Computed values

With DFT (PBEsol), we obtain for AlGaN2 in P-4m2 an elastic constant C13 of 154.3 GPa, an elastic constant C33 of 274.1 GPa, an elastic constant C44 of 163.3 GPa, a Poisson's ratio (Hill average) of 0.261, a Vickers hardness (empirical estimate) of 16.82 GPa and a longitudinal speed of sound in a polycrystal of 8.525 km/s.
Calculations on HgZnS2 in P63mc with DFT (PBEsol) yield a mean electron mass of 0.06 electron masses.
With DFT (PBEsol), we obtain for Mo₃Al in Pm3̄m a density of states within about 0.2 eV of the Fermi level of 0.789 states/eV per atom, a mean Fermi velocity of 4.462 10⁵ m/s, an elastic constant C11 of 206.2 GPa, an elastic constant C12 of 237.5 GPa, an elastic constant C44 of 79.84 GPa and a Drude plasma energy (mean over directions) of 5.844 eV.
With MACE-MPA-0 (machine-learned potential), we obtain for Ni₃SnIn₂ in P6̄m2 a shear modulus (Hill average) of 48.68 GPa, a Young's modulus (Hill average) of 124.7 GPa, an elastic constant C11 of 159.9 GPa, an elastic constant C12 of 71.81 GPa, an elastic constant C13 of 48.44 GPa and an elastic constant C33 of 196.4 GPa.
With DFT-LDA, we obtain for NaSbF₆ in Fm3̄m (uniaxial strain ∥ [111]: +3%) a mean electron mass of 0.83 electron masses.
Calculations on PdBi in P63/mmc with PET-OMAD-S (machine-learned potential) yield a volume of 22 Å³ per atom. When it is measured, the volume is 22.04 Å³/atom (diffraction).
Calculations on NaLi3I4 in Pm-3m with DFT (PBEsol) yield a mean electronic relative permittivity of 4.052, a long-wavelength refractive index (mean over directions) of 2.013 and a birefringence (extraordinary less ordinary index) of 0.000.
Calculations on NaInSe₂ in R3̄m with TASK yield a hole mass (harmonic mean over directions) of 0.654 m_e.
With r2SCAN meta-GGA, we obtain for Zr in Fm3̄m a resistivity at 300 K of 35 μΩ cm. Experimentally, Zr (hcp, P63/mmc) has a resistivity of 42.4 μΩ cm.
With PET-OMAD-S (machine-learned potential), we obtain for strontiofluorite (SrF₂) a bulk modulus of 74 GPa. Experimentally, it has a bulk modulus of 67 GPa.
Calculations on cubic Li₃Sb with HSE06@PBE yield a calculated band gap of 1.2 eV. When it is measured, the band gap is 1.25 eV (β).
With HSEsol, we obtain for TiSi₃C₄ in P4̄m2 (-1% biaxial strain parallel to (001)) a calculated smallest direct gap of 2.152 eV.